First-principles data

Within SevenNet-0 (machine-learned potential), Ta6PdPt (space group Pm-3) (uniaxial [111] strain of -1.6%) is found to have a volume of 17.6 Å³/atom.
Within rVV10, TiPt2S3Se3 (space group P3m1) is found to have a volume of 20.9 Å³/atom.
Within r2SCAN meta-GGA, CdMoF6 (space group R-3) is found to have a volume of 14.7 Å³/atom.
Within HSE06 hybrid DFT, Fe2PdAlC (space group P4/mmm) (remark: doubtful) is found to have a volume of 12.3 Å³/atom.
PtNi7 (space group P-6m2) (+1% uniaxial strain along [11-20]) was studied in HSE06 hybrid DFT (remark: doubtful: the cell isn't fully relaxed), where its volume equals 12.3 Å³/atom.
Sr2AuZn (space group P2_1/m) (under biaxial strain of +1.5% in the (001) plane) was studied in PET-MAD-S 1.6 (machine-learned potential), where its volume equals 30.6 Å³/atom.
In2GaSe2S (space group P3m1) (at 1 GPa) was studied in HSE06+D3 (remark: doubtful: the cell may not be fully relaxed), where its volume equals 26.1 Å³/atom.
Within TPSS, HfS2 (hafnium disulphide) (space group Pca2_1) is found to have a volume of 19.7 Å³/atom.
La2Pd4Al3Si (space group P-4m2) (under biaxial strain of +2.4% in the (100) plane) was studied in DFT (PBEsol), where its volume equals 19.3 Å³/atom.
Ga2AlAs3 (space group C222) was studied in GAM, where its volume equals 24.5 Å³/atom.
Sc2Ti2CrAl3 (space group I-4m2) was studied in r2SCAN meta-GGA, where its volume equals 16.9 Å³/atom.
Within PET-OMat-S (machine-learned potential), Mo3Cd (space group Pm-3n) is found to have a volume of 16.6 Å³/atom.
Within r2SCAN meta-GGA, Au2Pb5 (space group R-3m) is found to have a volume of 29.2 Å³/atom.
Mn3Zn11 (space group Immm) (under biaxial strain of -3% in the (001) plane) was studied in DFT (PBEsol), where its volume equals 13.4 Å³/atom.
Within DFT (PBEsol), Al4NP2Sb (space group P3m1) is found to have a volume of 19.6 Å³/atom.
In3Ga5Sb5As3 (space group Pmm2) (under biaxial strain of +1.5% in the (100) plane) was studied in vdW-DF2, where its volume equals 33.6 Å³/atom.
Ti7Rh6 (space group R-3m) was studied in r2SCAN meta-GGA, where its volume equals 15.4 Å³/atom.
NaLiAuF6 (space group P-31c) was studied in OFR2, where its volume equals 12.8 Å³/atom.
Within r2SCAN meta-GGA, CaPb2O5 (space group C2/c) is found to have a volume of 15.5 Å³/atom.
Ga3Al5As8 (space group Cm) was studied in DFT (PBEsol), where its volume equals 22.8 Å³/atom.
PtSSe (space group P3m1) was studied in rev-vdW-DF2, where its volume equals 19.3 Å³/atom.
alpha-boron trioxide (space group P3_121) (uniaxial [0001] strain of -1.5%) was studied in MACE-MPA-0 (machine-learned potential), where its volume equals 10.0 Å³/atom. Experimentally, unstrained B2O3 (P3121) has a volume of 9.05 Å³/atom (diffraction).
Rb2GeSb2 (space group Ibam) was studied in DFT-LDA, where its volume equals 37.4 Å³/atom.
V2In (space group Cmcm) was studied in TM (remark: doubtful: the cell isn't fully relaxed), where its volume equals 15.6 Å³/atom.